DFT results

With SevenNet-l3i5 (machine-learned potential), we obtain for NiSn₂Zn (P3̄m1, no. 164) (-3% biaxial strain in the (0001) plane, other dimensions held) an energy relative to the unstrained cell of 16.77 meV/atom and a mean in-plane stress, positive in tension of -4.823 GPa. Calculations on In7PAs3Sb3 (Imm2) (-3% biaxial strain in the (001) plane) with GGA-PBE yield a longest distance from As to its first shell of neighbours of 2.680 Å and a strain normal to the (001) plane of 3.132 %. Calculations on CuScSiO4 (I212121) (at 3 GPa) with r²SCAN yield an electron effective mass of 0.67 electron masses. With PBE+D3(BJ), we obtain for Hf2ZrSSe5 (P3m1) (+0.5% biaxial strain in the (0001) plane) an energy relative to the unstrained cell of 0.495 meV/atom and a mean in-plane stress, positive in tension of 0.709 GPa. With GGA-PBEsol, we obtain for CSi₉ (R3m, no. 160) (remark: doubtful: it includes the strain energy of another functional's geometry) a formation energy of 0.19 eV per atom. With LDA, we obtain for Al₃B₃N₅P (Amm2, no. 38) an electron effective mass of 0.48 electron masses. With AM05, we obtain for Ba3SrTa2O9 (P-3m1) a hole mass (harmonic mean over directions) of 1.721 m_e. With SevenNet-0 (machine-learned potential), we obtain for BaCaNb2O6 (Amm2) a volume of 13.9 Å³ per atom. With HSE06@PBE, we obtain for AlB2N3 (Cmc21) (at 16 GPa) a calculated band gap of 5.75 eV. With HSE06@PBE, we obtain for Mg₃N₈W₂Zn₃ (Pm, no. 6) (+1.5% biaxial strain in the (001) plane) a calculated smallest direct gap of 4.477 eV. Calculations on Fe₇Pt (Cmmm, no. 65) with GGA-PBEsol yield a volume of 11.9 Å³ per atom. With LDA, we obtain for As₄Cd₂GaTa (Pmm2, no. 25) a formation energy of 0.04 eV per atom. With GGA-PBE, we obtain for Li₂NbO₆Ta (R3̄, no. 148) (+4.5% uniaxial strain along [0001], other dimensions held) a mean distance to the nearest neighbour of 2.023 Å, a shortest distance from Ta to its first shell of neighbours of 2.022 Å and a longest distance from Ta to its first shell of neighbours of 2.022 Å. Calculations on ScTe₂Tl (I4/mcm, no. 140) with GGA-PBE yield a formation energy of -0.77 eV per atom. Calculations on AlN (aluminum nitride) (F4̄3m, no. 216) (+0.75% uniaxial strain along [111]) with GGA-PBE (remark: without LO-TO splitting) yield a highest zone-center phonon of 640 cm⁻¹. Experimentally, AlN (F-43m) has a highest zone-centre phonon of 646 cm⁻¹ (film, infrared spectroscopic ellipsometry). With GGA-PBE, we obtain for CoGe₆Ni₂ (I4/mmm, no. 139) (on the lattice of CoNi2Si6) a mean distance to the nearest neighbour of 2.329 Å and a mean distance from the Ge site to its first shell of neighbours of 2.516 Å. With GGA-PBE, we obtain for SrFCl (P4/nmm) a volume of 20.4 Å³ per atom. In experiments on it, the volume is 19.74 Å³/atom (diffraction). Calculations on AgTi₂ (P6₃/mmc, no. 194) (on the lattice of Ti2Ga) with GGA-PBE yield a mean distance to the nearest neighbour of 2.654 Å and a mean distance from the Ag site to its 11 nearest neighbours of 2.819 Å. With PET-OMAD-S (machine-learned potential), we obtain for SiC (R-3m) a volume of 10.9 Å³ per atom. In experiments on SiC (24-layer polytype, R3m), the volume is 10.37 Å³/atom (diffraction). With PBEsol0, we obtain for MgZrO3 (P4mm) a calculated band gap of 4.39 eV. With HSE06@PBE, we obtain for cubic SrF2 (Fm-3m) a calculated band gap of 9.10 eV. Calculations on Cl₂LaP₂Ta (R3̄m, no. 166) (at 2 GPa) with HSE06+D3(BJ)-ATM yield a calculated band gap of 0.23 eV. Calculations on FeNi₇Pt₆ (P4/mmm, no. 123) with r²SCAN yield a density of states within about 0.4 eV of the Fermi level of 0.959 states/eV per atom, a spin polarisation near the Fermi level of -54.01 % and a largest spin moment on one atom of 3.177 μB. With GGA-PBEsol, we obtain for B2 WMo (Pm-3m) (started as CsCl type) a volume of 15.5 Å³ per atom.